{"compound": "TaMoFe₄", "space_group": "P3̄m1", "method": "GGA-PBEsol", "remark": "doubtful", "volume [Å³ per atom]": 12.0}
{"compound": "RbSrCl₃", "space_group": "P4/mbm", "method": "HSE", "volume [Å³ per atom]": 34.6}
{"compound": "β-trisilicon tetranitride", "space_group": "P6₃/m", "system": "uniaxial [0001] strain of -0.8%", "experiment": "unstrained Si3N4 (P63/m): volume 10.42 Å³/atom (diffraction)", "method": "GGA-PBEsol", "volume [Å³ per atom]": 10.4}
{"compound": "Zn₆S₂Te₃Se", "space_group": "P1", "method": "Stillinger-Weber (force field)", "volume [Å³ per atom]": 24.6}
{"compound": "IrCuAl₂", "space_group": "Cmme", "method": "optB88-vdW", "volume [Å³ per atom]": 13.8}
{"compound": "TiAu₄", "space_group": "I4/m", "system": "(001) biaxial strain, ε = +1%", "method": "HSE", "volume [Å³ per atom]": 17.0}
{"compound": "ZrNi₂Sb₂", "space_group": "I4/mmm", "method": "r²SCAN", "volume [Å³ per atom]": 18.2}
{"compound": "Ti2CrN", "space_group": "R3m", "method": "MACE-MPA-0 (machine-learned potential)", "volume [Å³ per atom]": 12.4}
{"compound": "CsAlSe2", "space_group": "C2/c", "method": "SevenNet-l3i5 (machine-learned potential)", "volume [Å³ per atom]": 37.2}
{"compound": "Ge₅Si₄C", "space_group": "Imm2", "system": "(001) biaxial strain, ε = +1.5%", "method": "r²SCAN", "volume [Å³ per atom]": 19.5}
{"compound": "NiSiP₂", "space_group": "P4̄m2", "system": "P4̄m2 site ordering", "method": "PET-OMat-S (machine-learned potential)", "volume [Å³ per atom]": 17.0}
{"compound": "SrAu2GeO4", "space_group": "I222", "method": "r²SCAN", "volume [Å³ per atom]": 16.3}